First-principles data

Calculations on CuHg₂InSe₄ (I4̄, #82) with r2SCAN+rVV10 yield a calculated electronic band gap of 0.00 eV.

When unstrained Si (Ia-3) is measured, the volume is 18.26 Å³/atom (diffraction). Calculations on elemental silicon-III ((111) biaxial strain, ε = +1%) with vdW-DF2 yield a cell volume per atom of 20.7 Å^3/atom.

Calculations on LaCo₂Ag (P4/mmm, #123) with r²SCAN yield a calculated electronic band gap of 0.00 eV.

Calculations on Mg₂Zn₃S₄Se (I4̄m2, #119) with r²SCAN yield a wavenumber of the lowest-lying optical phonon at the Brillouin zone centre (negative if imaginary) of 59.87 cm-1, a mean high-frequency relative permittivity of 4.815, a zero-frequency electronic refractive index (directional average) of 2.194 and a birefringence (n_e − n_o) of -0.032.

With HISS, we obtain for SrCaAuAg (F4̄3m, #216) a second-order elastic constant C44 of 13.05 GPa, a ν_VRH of 0.322, a longitudinal wave speed c_L in a polycrystal of 2.896 km s⁻¹, a S-wave velocity of the polycrystalline material of 1.483 km s⁻¹ and an elastic Debye temperature θ_D of 163.6 K.

Calculations on Mg₃Sc₄Rh (P4/mmm, #123) with GGA-PBEsol (remark: doubtful) yield an electron spin polarization in an energy window around E_F of 4.25 %.

Calculations on Sc₆Sn₂C (Fm3̄m, #225) with SevenNet-0 (machine-learned potential) yield a G_H of 11.94 GPa, a Hill-averaged Young's modulus of 33.94 GPa, a second-order elastic constant C11 of 79.45 GPa, a second-order elastic constant C12 of 69.01 GPa, a second-order elastic constant C44 of 20.56 GPa and a ν_VRH of 0.422.

With HSE, we obtain for AgSnP (R3m, #160) a calculated electronic band gap of 1.49 eV.

With GW (G0W0@HSE06), we obtain for AuAlS₂ (R3̄m, #166) a calculated minimum direct band gap of 3.117 eV.

With GGA-PBEsol, we obtain for ZnHfO3 (R3c) (-0.75% uniaxial strain along [1-100]) an E(ε) − E(0) of 0.427 meV atom⁻¹ and an axial stress under uniaxial loading (tensile positive) of -1.591 GPa.

With PBEsol+SOC, we obtain for CoLi7 (I4/mmm) a net magnetic moment μ of 0.16 μB/atom.

With rVV10, we obtain for Bi₂S₂Te (C2/m, #12) (remark: doubtful: it relaxed to a cell whose proportions differ from the given one's by over 8%; without LO-TO splitting) a maximum zone-center phonon frequency (no LO-TO splitting) of 226 cm-1.

Calculations on Hf₄TaW₃Si₄ (I4̄2m, #121) with PET-OMat-S (machine-learned potential) yield a ΔH_f of -0.55 eV/atom.

With AM05, we obtain for Ta₂Ti₃Ir (R3̄m, #166) a density of states within about 0.4 eV of the Fermi energy of 0.837 states/eV per atom.

In experiments on ZrPt3 (Pm-3m), the volume is 15.88 Å³/atom (diffraction). Calculations on L12 ZrPt3 (Pm-3m) with EAM (force field) yield a cell volume per atom of 17.5 Å^3/atom.

With r²SCAN, we obtain for Y₂SiMoO₈ (I4̄, #82) ((001) biaxial strain, ε = -1.2%) a cell volume per atom of 11.4 Å^3/atom.